Calculated properties

Crystal, Space group, Case, Functional, Cell volume per atom [Å³/atom], experiment
Ba2WRe2O12 (barium tungsten rhenium oxide), P-1, -, r²SCAN, 18.1, -
KBaBiWO6, R3, -, r²SCAN, 15.3, -
two-layer pseudowollastonite (CaSiO3), C2/c, -, SCAN, 13.1, volume 13.27 Å³/atom (diffraction)
Tc9Al8Ge10 (technetium aluminum germanide), Pmm2, -, r²SCAN, 14.2, -
PbZn26Te27 (lead zinc telluride), F-43m, -, r2SCAN+rVV10, 28.7, -
Mn2Si (manganese silicide), P4/nmm, -, r²SCAN, 12.0, -
BaTeS3, P2_1/m, -, r2SCAN+rVV10, 28.6, -
Al2V4O9 (aluminum vanadium oxide), P321, -, r²SCAN, 9.5, -
ZrRuB (zirconium ruthenium boride), P-62m, -, r²SCAN, 13.3, -
VWAs4 (vanadium tungsten arsenide), C2/m, -, r²SCAN, 16.6, -
SrO2 (strontium oxide), Pna2_1, -, r²SCAN, 14.7, SrO2 (I4/mmm): volume 13.76 Å³/atom (diffraction)
Zr2NbO2N3, Cmcm, -, HSE, 13.7, -
LiCoP2O7, P2_1, -, r2SCAN+U, 11.6, -
LaSc3Se6 (lanthanum scandium selenide), P2_1/m, -, r²SCAN, 24.3, -
Rb5Al4Si4 (rubidium aluminum silicide), Cmmm, -, GGA-PBEsol, 39.6, -
Mn-Co-Ir compound MnCo6Ir2, P-31m, -, r²SCAN, 12.1, -
TlLuO2 (thallium lutetium oxide), R-3m, -, r2SCAN+rVV10, 15.9, -
KAlTa4Te4 (potassium aluminum tantalum telluride), C222, -, r2SCAN+rVV10, 36.3, -
BeSiAs2, Pna2_1, -, r2SCANh, 18.9, -
La29As24Te4Se3, I4/mmm, -, r2SCAN+rVV10, 29.7, -
NaDyO2 (sodium dysprosium oxide), R-3m, -, r2SCAN+rVV10, 13.6, -
Sc2TeSe2, R-3m, -, r²SCAN, 27.4, -
Na-Nb-In compound NaNb8In, Pmma, -, r2SCAN+rVV10, 19.4, -
Ba5Bi7O18 (barium bismuth oxide), P1, -, r²SCAN, 16.9, -
AgVMoO5(TeO3), P2_1/c, -, r²SCAN, 15.5, -
wolframite-type InTaO4, -, -, r2SCANh, 12.0, volume 11.98 Å³/atom (diffraction)
Au, Cmcm, -, r2SCAN+D4, 17.6, "Au (Fm-3m): volume 16.88 Å³/atom (293 K, diffraction)"
Pt3Ga5Ge (platinum gallium germanide), P3m1, -, r²SCAN, 17.5, -
Ca12Al14O33 (calcium aluminum oxide), P1, -, r²SCAN, 14.6, -
YNb2C3 (yttrium niobium carbide), C2/m, -, r²SCAN, 12.5, -
RbK2Rh9In3Sn8, P-6m2, -, r2SCAN+rVV10, 24.3, -
Cu6Cd5ZnAl6S18, Cm, NM calculation, r2SCANh, 20.2, -